Computed values

At the PBEsol level, Au2Bi [P63/mmc] (at 1.5 GPa) shows an a of 5.039 angstrom, a unit cell dimension c of 5.739 angstrom, a volumetric mass density of 15.87 g cm⁻³, an average distance from each atom to its closest neighbor of 2.870 angstrom, a minimum distance from Au to its nearest neighbors of 2.870 angstrom and a longest Au–neighbour distance in the first coordination sphere of 3.244 angstrom. In the lab, Au2Bi (maldonite, Fd-3m) at ambient pressure shows a density of 15.46 g/cm³ (synthetic).
According to PBE, lead zirconate titanate 50/50 (Pb$_{2}$ZrTiO$_{6}$) [P4mm] has a frequency of the lowest Γ-point optical mode (negative values denote imaginary frequencies) of 46.06 cm⁻¹, an orientationally averaged electronic relative permittivity ε$_{r}$,∞ of 6.168, an orientationally averaged refractive index in the long-wavelength limit of 2.484 and a birefringence (n$_{e}$ − n$_{o}$) of -0.083. Experimentally, PbZr0.5Ti0.5O3 (alloy, P4mm) has a refractive index of 2.54 (film, ellipsometry at 633 nm). Experimentally, PbZr0.5Ti0.5O3 (perovskite, P4mm) has an electronic permittivity of 5.64 (film, spectroscopic ellipsometry).
According to PBE, HfSi2C3 [P63mc] (on the lattice of TiSi2C3) (remark: without LO-TO splitting) has an ω$_{max}$(Γ) of 943 cm⁻¹.
At the PBEsol level, Sr$_{2}$CrCoO$_{6}$ [P4/mmm] shows a net magnetic moment μ of 0.3 μB/atom.